DFT results

| crystal | space group | system | functional | phonon thermal conductivity [W/m·K] | lattice contribution to thermal conductivity in the isotopically pure limit [W/m·K] | lattice thermal conductivity including grain-boundary scattering (100 nm grains) [W/m·K] | lattice thermal diffusivity (D_lat) [mm²/s] | CV [MJ/(m³ K)] | heat-capacity-weighted anharmonic linewidth (% of frequency) | expt. |
|---|---|---|---|---|---|---|---|---|---|---|
| InSiTe3 | #12 | T/K = 300 | r2SCAN+rVV10 | 2.3 | 2.3 | 1.4 | 1.9 | 1.23 | 2.2 | InSiTe3 (P-3): thermal conductivity 0.75 W/(m K) (polycrystal, 95% dense, 295 K, laser flash) |